Band gap: theory against experiment

HfGe (Pnma): calculated: LDA 0.00 eV; WC 0.00 eV; HSE06 0.00 eV; OFR2 0.00 eV; r²SCAN 0.00 eV; BLYP 0.00 eV; PBEsol 0.00 eV; vdW-DF3-opt1 0.00 eV | expt.: 0 eV (metallic, no gap)
Chevrel-phase TlMo6S8: calculated: r²SCAN 0.00 eV; PBEsol 0.00 eV; vdW-DF-cx 0.00 eV; SCAN 0.00 eV; PBE 0.00 eV; GFN1-xTB (tight binding) 0.00 eV | expt.: 0 eV (Mo6PbS8 type, a metal, no gap)
RbZn2(BO3)Br2 (R32): calculated: HSE06 5.37 eV; r²SCAN+D4 4.32 eV; PBE 3.62 eV; PBEsol 3.74 eV; PBEsol0 5.98 eV; GW (G0W0 from r²SCAN) 6.76 eV; r²SCAN 4.30 eV; LDA 3.76 eV | expt.: 5.79 eV (optical gap, UV absorption edge)
BaCuScS3 (Cmcm): calculated: BLYP 0.89 eV; HSEsol 1.66 eV; PBEsol 0.71 eV; AM05 0.80 eV; PBE 0.85 eV; TASK 1.55 eV; r²SCAN 1.06 eV; HSE06 1.77 eV | expt.: 2.06 eV (powder, diffuse reflection spectroscopy)